When the neutral H interstitial in rhombohedral In₄NAs₂Sb (space group R3m) (simulation box of 32 atoms) is calculated with TM, the mean density of states in a window of roughly ±0.4 eV centred on E_F is 0.136 states/eV per atom.

When arsenopyrite-type FeAsTe is calculated with r²SCAN, the atomic volume is 17.9 Å³/atom.

We ran GGA-PBEsol on tetragonal Ti₂InAl (space group P4/mmm) (remark: without LO-TO splitting) and found that its highest phonon wavenumber at q = 0 (without LO–TO splitting) is 327 cm⁻¹.

We ran PET-OMat-S (machine-learned potential) on hexagonal V₃Se₄ (space group P6₃/m) and found that its atomic volume is 19.3 Å³/atom. In the lab, V3Se4 (C2/m) shows a volume of 18.24 Å³/atom (diffraction).